At the r2SCAN+rVV10 level, Y6NiBi2 (P-62m) shows a nearest-neighbour bond length d(Y–Ni) of 2.84 Å and a nearest-neighbour bond length d(Y–Bi) of 3.27 Å.
At the r²SCAN level, YPd4Au3 (Pmma) shows a real part of the dielectric function at 633 nm of -4.1 and an imaginary part of the dielectric function at 633 nm of 18.
Measurements on C6H5N3 (P21/m) find a volume of 10.31 Å³/atom (120 K, diffraction). At the r2SCAN+rVV10 level, monoclinic C6H5N3 (P2_1/m, no. 11) shows a mean atomic volume of 9.7 Å³ per atom.
At the r²SCAN level, monoclinic Ca3Mg2In4 (C2/m, no. 12) shows a 450 nm reflectance of 60 %, a 550 nm reflectance of 62 %, a 633 nm reflectance of 66 % and a 650 nm reflectance of 66 %.
At the r²SCAN level, rhombohedral Li3Sc3ZrS8 (R-3m, no. 166) shows an energy spacing of the two uppermost valence bands of 0.00 eV.
According to HSE, monoclinic Ba3GaSn3 (C2/m, no. 12) has a computed band gap Eg of 0.00 eV.
According to r2SCAN+rVV10, C6H12N2O3 (P-1) has a mean Bader basin volume V_Bader of C of 7.3 Å3, a mean Bader basin volume V_Bader of H of 4.9 Å3, a mean Bader basin volume V_Bader of O of 17.9 Å3 and a mean Bader basin volume V_Bader of N of 13.6 Å3.
At the r2SCAN+U shifted to the HSE06 gap level, BiFeIn2O6 (R3) shows a RI (long-wavelength limit) of 2.29, a high-frequency dielectric constant of 5.24, an index of refraction n for 589 nm light of 2.43, a long-wavelength birefringence of 0.059, an optical anisotropy Δn (589 nm) of 0.051 and an Abbe number Vd of 9.6.
At the r2SCAN+rVV10 level, triclinic YbS2Cl2 (P-1, no. 2) shows a computed band gap Eg of 0.00 eV.
According to r²SCAN, Mg2ZrPd (F-43m) has a C_abs/V of a small sphere in water (400–700 nm) of 17 μm²/μm³ and a C_abs/V of a small sphere in water (700–1350 nm) of 4.1 μm²/μm³.
At the r²SCAN level, rhombohedral Rb2Zn3PdF12 (R-3m, no. 166) shows an E_f of -2.42 eV/atom.
At the r²SCAN level, tetragonal Sr2Pd3ZnAl4 (P-4m2, no. 115) shows an interband part of Im ε(ω) at a photon energy of 3 eV of 4.3 and an interband part of Im ε(ω) at a photon energy of 5 eV of 5.1.
According to r2SCAN+U, triclinic Mn3Cr3Ti2O16 (P1, no. 1) has an O 2p orbital occupancy per atom of 4.8 and an occupied O 2p band center relative to the valence band maximum of -3.25 eV.
According to r2SCAN shifted to the HSE06 gap, Sc3IrO7 (C2221) has a RI (long-wavelength limit) of 2.47, a high-frequency dielectric constant of 6.09, an index of refraction n for 589 nm light of 2.67, a long-wavelength birefringence of 0.078, an optical anisotropy Δn (589 nm) of 0.281 and a direct absorption onset at α = 1 μm⁻¹ of 1.71 eV.
At the r²SCAN level, orthorhombic TbPdAl (Pnma, no. 62) shows an unsigned quadrupole coupling constant (QCC) of Al of 4.19 MHz and a max. NQR freq. (Al) of 1.20 MHz.
According to r2SCAN+rVV10, monoclinic CaLaY2Te4 (P2/m, no. 10) has a Te 5p orbital occupancy per atom of 4.7 and an occupied Te 5p band center relative to the Fermi level of -4.35 eV.
At the r²SCAN level, Cs3NbF8 (P63mc) shows a Cs-site Vzz of -5.07 ×10²¹ V/m², a ηQ(Cs) of 0.14, an unsigned quadrupole coupling constant (QCC) of Cs of 0.420 MHz, a max. NQR freq. (Cs) of 0.090 MHz, a Nb-site Vzz of -4.93 ×10²¹ V/m² and a ηQ(Nb) of 0.00.
At the r2SCAN+U level, cubic K4AgNp3O12 (Im-3m, no. 229) shows a mean atomic volume of 15.4 Å³ per atom.
According to r²SCAN, orthorhombic V6Mo5Mn (Immm, no. 71) has a mean atomic volume of 14.1 Å³ per atom.
At the r²SCAN level, TiAgB (R-3m) shows a B-site Vzz of 0.04 ×10²¹ V/m², a ηQ(B) of 0.00, an unsigned quadrupole coupling constant (QCC) of B of 0.040 MHz and a max. NQR freq. (B) of 0.020 MHz.
According to r²SCAN, Ca2Pt3AlGe4 (P-4m2) has an interband part of Im ε(ω) at a photon energy of 0.5 eV of 79, an interband part of Im ε(ω) at a photon energy of 0.75 eV of 40, an interband part of Im ε(ω) at a photon energy of 1 eV of 23, an interband part of Im ε(ω) at a photon energy of 1.25 eV of 15, an interband part of Im ε(ω) at a photon energy of 1.5 eV of 15 and an interband part of Im ε(ω) at a photon energy of 2 eV of 9.8.
According to r²SCAN, rhombohedral Ba2PdGaAl6 (R-3m, no. 166) has a maximum ρλ over the transport axes of 32.5 ×10⁻¹⁶ Ω m².
At the r2SCAN+rVV10 level, monoclinic C12H12ClNO5 (P2_1, no. 4) shows an unsigned quadrupole coupling constant (QCC) of Cl of 68.2 MHz and a max. NQR freq. (Cl) of 34.2 MHz.
According to r²SCAN, monoclinic Ba2SrCa6 (C2/m, no. 12) has a DOS at the Fermi level of 0.79 per eV per atom.
According to r2SCAN+U, MgCoFe2Ti3(PO4)6 (P1) has a ΔE to next VB (same spin) of 0.24 eV and an energy offset to the valence-band maximum of the other spin channel of 2.27 eV.
At the r²SCAN level, orthorhombic Hf4FeRu3 (Pmmm, no. 47) shows a Drude plasma frequency of 3.63 eV, an rms Fermi velocity ⟨v_F²⟩^(1/2) of 6.26 ×10⁵ m/s, an electrical resistivity times electron MFP of 24.2 ×10⁻¹⁶ Ω m², a minimum plasma energy ħω_p of 3.57 eV, a max. plasma freq. of 3.74 eV and an electrical resistivity times electron mean free path (ρ·λ) for transport along the best axis of 22.5 ×10⁻¹⁶ Ω m².
According to r²SCAN, CsPt(PO4)2 (R-3) has a nearest-neighbour bond length d(P–O) of 1.49 Å, a nearest-neighbour bond length d(Pt–O) of 1.97 Å and a nearest-neighbour bond length d(Cs–O) of 3.11 Å.
At the r2SCAN+rVV10 level, monoclinic C6H5BF2O2 (P2_1/c, no. 14) shows an electron effective mass along [010] of 1.6 m_e, an effective mass mn* for electrons 2° away from the a axis of 5.4 m_e and an electron mass 2° off the ab-plane normal of 40 m_e.
According to r²SCAN, LiMgPS4 (I-4) has an unsigned quadrupole coupling constant (QCC) of Mg of 5.03 MHz, a max. NQR freq. (Mg) of 1.51 MHz, a P-site Vzz of 0.171 ×10²¹ V/m², a ηQ(P) of 0.00, a S-site Vzz of 19.4 ×10²¹ V/m² and a ηQ(S) of 0.18.
At the r²SCAN level, tetragonal TiPt12In3 (P4/mmm, no. 123) shows an interband part of Im ε(ω) at a photon energy of 0.5 eV of 43, an interband part of Im ε(ω) at a photon energy of 0.75 eV of 37, an interband part of Im ε(ω) at a photon energy of 1 eV of 31, an interband part of Im ε(ω) at a photon energy of 1.25 eV of 39, an interband part of Im ε(ω) at a photon energy of 1.5 eV of 40 and an interband part of Im ε(ω) at a photon energy of 2 eV of 44.
At the r²SCAN level, rhombohedral Sc4RuRh2 (R-3m, no. 166) shows a 450 nm reflectance of 43 %, a 550 nm reflectance of 41 %, a 633 nm reflectance of 53 % and a 650 nm reflectance of 56 %.
At the r2SCAN+rVV10 level, monoclinic Pu2I3F (C2/m, no. 12) shows an average partial charge on plutonium by Bader partitioning of 1.44 e, an average partial charge on iodine by Bader partitioning of -0.68 e and an average partial charge on fluorine by Bader partitioning of -0.83 e.